DFT results

When CrTi4C2N3 (No. 160) is calculated with PBEsol, the lattice constant a is 2.998 Å, the lattice constant c is 36.06 Å, the density is 5.491 g/cm³ and the mean distance to the nearest neighbour is 2.091 Å.
When MoBaSe3 (No. 194) (at a pressure of 4 GPa) is calculated with r2SCAN, the lattice constant a is 6.906 Å, the lattice constant c is 5.919 Å, the density is 6.387 g/cm³, the mean distance to the nearest neighbour is 2.731 Å, the shortest distance from Se to its first shell of neighbours is 2.550 Å and the longest distance from Se to its first shell of neighbours is 2.550 Å.
We ran r2SCAN on Sn2InAu4Sb (No. 25) and found that its lattice constant a is 4.008 Å, its lattice constant b is 4.045 Å, its lattice constant c is 10.85 Å, its density is 11.91 g/cm³ and its mean distance to the nearest neighbour is 2.805 Å.
When cinnabar (HgS) (P3221) (+0.75% biaxial strain in the (11-20) plane) is calculated with HSE06+D3 (remark: doubtful: two programs disagree under rev-vdW-DF2), the lattice constant a is 4.300 Å. Measurements on unstrained HgS (α, cinnabar, P3121) find a = 4.149, c = 9.495 Å.
When CoCuCsS2 (No. 119) (+3% uniaxial deformation along [001]) is calculated with PBEsol, the lattice constant a is 3.808 Å, the lattice constant c is 14.23 Å, the density is 5.141 g/cm³, the mean distance to the nearest neighbour is 2.545 Å, the shortest distance from Co to its first shell of neighbours is 2.301 Å and the longest distance from Co to its first shell of neighbours is 2.301 Å.
When ordered GaSe0.5S0.5 (No. 10) (+0.5% uniaxial deformation along [010]) is calculated with PBEsol, the lattice constant a is 4.509 Å, the lattice constant b is 3.776 Å, the lattice constant c is 9.915 Å, the density is 4.929 g/cm³, the mean distance to the nearest neighbour is 2.394 Å and the shortest distance from Ga to its first shell of neighbours is 2.367 Å.
We ran r2SCAN on CuWO3F2 (P21/m) (at 8 GPa) and found that its lattice constant a is 3.651 Å, its lattice constant b is 9.220 Å, its lattice constant c is 5.139 Å, its density is 6.723 g/cm³, its mean distance to the nearest neighbour is 1.844 Å and its shortest distance from O to its first shell of neighbours is 1.756 Å. As measured, CuWO3F2 (P21/m) has a = 5.223, b = 9.599, c = 3.67 Å (cell quoted from ICSD 60759, on the paper's own axes).
When HfCo2NiSi5 (P3m1) (+0.8% uniaxial strain along [0001]) is calculated with r2SCAN, the lattice constant a is 3.835 Å, the lattice constant c is 9.774 Å, the density is 6.609 g/cm³, the mean distance to the nearest neighbour is 2.312 Å, the shortest distance from Si to its first shell of neighbours is 2.238 Å and the longest distance from Si to its first shell of neighbours is 2.900 Å.
We ran r2SCAN on Al2Ga4PSb5 (No. 156) (+1.5% uniaxial deformation along [1-100]) and found that its lattice constant a is 4.293 Å, its lattice constant c is 21.03 Å, its density is 4.858 g/cm³, its mean distance to the nearest neighbour is 2.585 Å, its shortest distance from Sb to its first shell of neighbours is 2.628 Å and its longest distance from Sb to its first shell of neighbours is 2.686 Å.
When SbNSe (P21/c) is calculated with rev-vdW-DF2, the lattice constant a is 8.717 Å, the lattice constant b is 4.703 Å, the lattice constant c is 9.180 Å, the density is 3.835 g/cm³, the mean distance to the nearest neighbour is 2.095 Å and the β of the conventional cell is 98.83 °.
When CoNi3 (P-6m2) (+1.5% biaxial strain in the (0001) plane) is calculated with r2SCAN, the lattice constant a is 2.497 Å, the lattice constant c is 7.998 Å, the density is 9.036 g/cm³, the mean distance to the nearest neighbour is 2.459 Å, the shortest distance from Ni to its first shell of neighbours is 2.454 Å and the longest distance from Ni to its first shell of neighbours is 2.497 Å.
When NiPt2Ta (No. 59) is calculated with r2SCAN, the lattice constant a is 4.440 Å, the lattice constant b is 5.432 Å, the lattice constant c is 4.801 Å, the density is 18.06 g/cm³, the mean distance to the nearest neighbour is 2.675 Å and the shortest distance from Pt to another atom is 2.667 Å.
When InZr2Hf (No. 123) is calculated with r2SCAN, the lattice constant a is 4.453 Å, the lattice constant c is 4.436 Å, the density is 8.982 g/cm³ and the mean distance to the nearest neighbour is 3.143 Å.
We ran PBEsol on Co5Al4Ge (P4/mmm) (no spin) and found that its lattice constant a is 2.849 Å, its lattice constant c is 13.97 Å, its density is 6.957 g/cm³ and its mean distance to the nearest neighbour is 2.436 Å.
We ran r2SCAN on PdTiGe (No. 189) (-1% uniaxial deformation along [1-100]) and found that its lattice constant a is 6.547 Å, its lattice constant c is 3.736 Å, its density is 8.104 g/cm³, its mean distance to the nearest neighbour is 2.553 Å, its shortest distance from Ge to its first shell of neighbours is 2.465 Å and its longest distance from Ge to its first shell of neighbours is 2.728 Å. When unstrained PdTiGe (P-62m) is measured, a = 6.603, c = 3.7 Å (X-ray diffraction).
When β-GaN is calculated with PBEsol, the lattice constant a is 4.498 Å, the density is 6.110 g/cm³, the mean distance to the nearest neighbour is 1.948 Å, the shortest distance from N to its first shell of neighbours is 1.948 Å and the longest distance from N to its first shell of neighbours is 1.948 Å. Measurements on it find a = 4.52 Å (3C, 298 K) and a density of 6.095 g/cm³ (zincblende).
When Ag2ZnSnS3Te (Cm) is calculated with HSE06, the lattice constant a is 8.203 Å, the lattice constant b is 7.888 Å, the lattice constant c is 7.450 Å, the density is 5.144 g/cm³, the mean distance to the nearest neighbour is 2.461 Å and the β of the conventional cell is 123.4 °.
We ran r²SCAN+D3(BJ) on PtTe (No. 166) and found that its lattice constant a is 3.958 Å, its lattice constant c is 20.16 Å, its density is 11.76 g/cm³, its mean distance to the nearest neighbour is 2.597 Å, its shortest distance from Te to its first shell of neighbours is 2.597 Å and its longest distance from Te to its first shell of neighbours is 2.597 Å. As measured, it has a = 3.953, c = 19.794 Å (single crystal, 200 K, single-crystal X-ray diffraction).
When RuCaSr2O6 (No. 87) (biaxially strained by -1.6% in the (001) plane) is calculated with r2SCAN, the lattice constant a is 5.589 Å, the lattice constant c is 8.494 Å, the density is 5.162 g/cm³, the mean distance to the nearest neighbour is 2.070 Å, the shortest distance from Ru to its first shell of neighbours is 1.882 Å and the longest distance from Ru to its first shell of neighbours is 1.968 Å.
When β-KrF2 (No. 136) is calculated with r²SCAN+D3(BJ), the lattice constant a is 4.522 Å, the density is 3.406 g/cm³, the mean distance to the nearest neighbour is 1.900 Å and the shortest distance from Kr to another atom is 1.900 Å. Measurements on it find a = 4.585, c = 5.827 Å (193 K). Measurements on KrF2 (tetragonal) find a density of 3.24 g/cm³ (298 K).
When ZnBa2S3 (No. 62) (biaxially strained by +1.6% in the (001) plane) is calculated with HSE06, the lattice constant a is 12.26 Å, the lattice constant b is 4.287 Å, the lattice constant c is 12.52 Å, the density is 4.402 g/cm³, the mean distance to the nearest neighbour is 2.639 Å and the shortest distance from S to its first shell of neighbours is 2.317 Å. Experimentally, ZnBa2S3 (Pnma) has a = 12.05, b = 4.21, c = 12.65 Å (diffraction, on the paper's own axes). Experimentally, unstrained ZnBa2S3 (orthorhombic, Pnma) has a density of 4.52 g/cm³ (calculated from lattice parameters).
When C2N2Se3 (No. 62) (at a pressure of 3 GPa) is calculated with r²SCAN+D3(BJ), the lattice constant a is 9.525 Å, the lattice constant b is 12.80 Å, the lattice constant c is 4.185 Å, the density is 3.761 g/cm³, the mean distance to the nearest neighbour is 1.520 Å and the shortest distance from Se to its first shell of neighbours is 1.824 Å. Experimentally, C2N2Se3 (Pnma) has a = 10.14, b = 13.451, c = 4.514 Å (diffraction, on the paper's own axes).
We ran r²SCAN+D3(BJ) on C6H8N2O3 (No. 15) (at a pressure of 3 GPa) and found that its lattice constant a is 18.01 Å, its lattice constant b is 3.360 Å, its lattice constant c is 19.62 Å, its density is 1.775 g/cm³, its mean distance to the nearest neighbour is 1.097 Å and its shortest distance from N to its first shell of neighbours is 1.025 Å. Experiment gives C6H8N2O3 (C2/c) a = 18.747, b = 3.813, c = 20.481 Å (single crystal, 298 K, single-crystal X-ray diffraction, on the paper's own axes).
We ran r2SCAN on Hf3SiO (No. 63) (at a pressure of 1.5 GPa) and found that its lattice constant a is 3.420 Å, its lattice constant b is 10.92 Å, its lattice constant c is 8.336 Å, its density is 12.36 g/cm³, its mean distance to the nearest neighbour is 2.338 Å and its shortest distance from Si to its first shell of neighbours is 2.646 Å.
When ordered Ta0.5Nb0.5Zn2Tl (No. 123) (biaxially strained by -1% in the (110) plane) is calculated with r2SCAN, the lattice constant a is 4.117 Å, the lattice constant c is 15.93 Å, the density is 11.62 g/cm³, the mean distance to the nearest neighbour is 2.859 Å, the shortest distance from Ta to its first shell of neighbours is 2.855 Å and the longest distance from Ta to its first shell of neighbours is 2.936 Å.
When 2H delafossite GaCuO2 is calculated with r2SCAN, the lattice constant a is 2.973 Å, the lattice constant c is 11.46 Å, the density is 6.255 g/cm³ and the mean distance to the nearest neighbour is 1.890 Å. When GaCuO2 (R-3m) is measured, the density is 6.034 g/cm³ (X-ray).
When Sc4S3 (No. 65) is calculated with r2SCAN, the lattice constant a is 7.240 Å, the lattice constant b is 10.21 Å, the lattice constant c is 3.642 Å, the density is 3.404 g/cm³, the mean distance to the nearest neighbour is 2.553 Å and the shortest distance from S to its first shell of neighbours is 2.551 Å.
We ran r²SCAN+D3(BJ) on C8H8I4 (No. 14) and found that its lattice constant a is 6.844 Å, its lattice constant b is 13.12 Å, its lattice constant c is 8.602 Å, its density is 3.318 g/cm³, its mean distance to the nearest neighbour is 1.345 Å and its β of the conventional cell is 127.5 °.
We ran r2SCAN on hR24-WB3 (No. 166) and found that its lattice constant a is 5.200 Å, its lattice constant c is 9.385 Å, its density is 9.803 g/cm³ and its mean distance to the nearest neighbour is 1.871 Å.
When CrMo2NbN2 (No. 99) (biaxially strained by +1% in the (001) plane) is calculated with PBEsol, the lattice constant a is 3.064 Å, the lattice constant c is 7.513 Å, the density is 8.590 g/cm³, the mean distance to the nearest neighbour is 2.065 Å, the shortest distance from N to its first shell of neighbours is 1.984 Å and the longest distance from N to its first shell of neighbours is 2.177 Å.
We ran r2SCAN on spinel Ti2ZnO4 (biaxially strained by -1% in the (111) plane) and found that its lattice constant a is 8.437 Å, its density is 4.981 g/cm³, its mean distance to the nearest neighbour is 1.974 Å, its shortest distance from O to its first shell of neighbours is 1.946 Å, its longest distance from O to its first shell of neighbours is 2.043 Å and its strain normal to the (111) plane is 1.188 %.
When AlZr5C2 (No. 187) is calculated with r2SCAN, the lattice constant a is 3.304 Å, the lattice constant c is 15.32 Å, the density is 5.814 g/cm³ and the mean distance to the nearest neighbour is 2.515 Å.